First-principles data

At the DFT-PBEsol level, CuTlO in Cmme shows a volume of 18.9 Å³ per atom.
According to PET-MAD-S 1.6 (machine-learned potential), α-LiAlO2 in R-3m (-0.5% biaxial strain in the (11-20) plane) has a volume of 7.9 Å³ per atom. In the lab, unstrained LiAlO2 (P41212) shows a volume of 10.43 Å³/atom (345 K, diffraction).
At the EAM (force field) level, Ni6Pt7Co in C2/m (under uniaxial strain of +1.5% in the [001] direction) shows a volume of 12.7 Å³ per atom.
According to SevenNet-0 (machine-learned potential), Ir2YSi2 in I4/mmm (at 9 GPa) has a volume of 15.9 Å³ per atom. In the lab, Ir2YSi2 (P4/nmm) at ambient pressure shows a volume of 16.12 Å³/atom (293 K, diffraction).